DFT results

[r²SCAN] Ir₂Rh₃O₇ (space group P3, #143): shear modulus = 81 GPa, Young's modulus = 216 GPa
[r²SCAN] Co3NiPt5 (space group I4mm): shear modulus = 101 GPa, Young's modulus = 265 GPa
[r²SCAN] NiCoTi₂ (space group Pm3̄m, #221): shear modulus = 58 GPa, Young's modulus = 155 GPa
[r²SCAN] double perovskite TaAlSr₂O₆ (space group Fm3̄m, #225): shear modulus = 119 GPa, Young's modulus = 295 GPa
[PBEsol] Co3Ni2Rh6Be2Al3 (space group P4/mmm): shear modulus = 106 GPa, Young's modulus = 276 GPa
[r²SCAN] LaNdCo2 (space group R3m): shear modulus = 15 GPa, Young's modulus = 39 GPa
[r2SCAN+rVV10] SeO2 (space group P42/mbc): shear modulus = 15 GPa, Young's modulus = 38 GPa
[r2SCAN+U+rVV10] Pb₄Fe₃ScO₁₆B₄ (space group P2₁/c, #14): shear modulus = 37 GPa, Young's modulus = 97 GPa
[r2SCAN+rVV10] Pt₂HfMgSb₂ (space group R3m, #160): shear modulus = 55 GPa, Young's modulus = 145 GPa
[r2SCAN+rVV10] Be₇Mg₅As₈ (space group C2/m, #12): shear modulus = 49 GPa, Young's modulus = 123 GPa
[r²SCAN] Be₃N₂ (space group R3̄c, #167): shear modulus = 145 GPa, Young's modulus = 356 GPa
[r²SCAN] Mg₆SiO₈ (space group Fm3̄m, #225): shear modulus = 121 GPa, Young's modulus = 289 GPa
[r2SCAN+rVV10] B₆S (space group R3̄m, #166): shear modulus = 153 GPa, Young's modulus = 364 GPa
[r2SCAN+rVV10] ReSn₄Na₁₅O₁₈F₂ (space group P2, #3): shear modulus = 48 GPa, Young's modulus = 119 GPa
[r2SCAN+U+rVV10] delafossite CuScO2 (space group R-3m): shear modulus = 46.4 GPa, Young's modulus = 126 GPa
[r²SCAN] Cr₅VTa₂Ti (space group P3̄m1, #164): shear modulus = 93 GPa, Young's modulus = 246 GPa
[r²SCAN] Fe₃Cr₃BP₂ (space group P6̄2m, #189): shear modulus = 125 GPa, Young's modulus = 303 GPa
[r²SCAN] ZrPd2Pt (space group Cmcm): shear modulus = 78 GPa, Young's modulus = 207 GPa
[r2SCAN+U] ZnNi4O5 (space group C2/m): shear modulus = 99.7 GPa, Young's modulus = 258 GPa
[r²SCAN] Ge₃N₄ (space group Imma, #74): shear modulus = 166 GPa, Young's modulus = 405 GPa; vs measured: Ge3N4 (Fd-3m): shear modulus 188 GPa (laser ultrasonics)
[r²SCAN] Os₂Tc₅Re₂Ge (space group Amm2, #38): shear modulus = 128 GPa, Young's modulus = 340 GPa
[r²SCAN] La4BiO4I (space group Cmmm): shear modulus = 32 GPa, Young's modulus = 83 GPa
[r²SCAN] FeGaAl (space group I4mm): shear modulus = 98 GPa, Young's modulus = 231 GPa
[r²SCAN] CdCr2Te2 (space group P-4m2): shear modulus = 7 GPa, Young's modulus = 19 GPa